{"compound": "half-Heusler ErPtBi", "method": "DFT (PBE)", "volume [Å3/atom]": 26.0}
{"compound": "InGa2BN4", "space_group": "Cm", "system": "under 5 GPa pressure", "method": "PET-OMAD-S (machine-learned potential)", "volume [Å3/atom]": 10.6}
{"compound": "CaCr2Nb2O9", "space_group": "Aea2", "method": "PBE+U", "volume [Å3/atom]": 13.2}
{"compound": "Ta2Ru2IrCo3", "space_group": "C2/m", "method": "PET-MAD-S 1.6 (machine-learned potential)", "volume [Å3/atom]": 13.4}
{"compound": "cubic potassium trifluoromanganate", "system": "under biaxial strain of -2% in the (001) plane", "method": "DFT (PBEsol)", "volume [Å3/atom]": 14.3, "observed": "unstrained KMnF3 (Pm-3m): volume = 14.68 Å³/atom (240 K, diffraction)"}
{"compound": "Co3Ni2Si10", "space_group": "Immm", "system": "+2% biaxial strain in the (001) plane", "method": "DFT (r2SCAN)", "volume [Å3/atom]": 12.9}
{"compound": "HfZr7N8", "space_group": "I4/mmm", "method": "PET-OMat-S (machine-learned potential)", "volume [Å3/atom]": 12.1}
{"compound": "Ge2Al2Te5", "space_group": "P-3m1", "method": "rVV10", "volume [Å3/atom]": 28.3}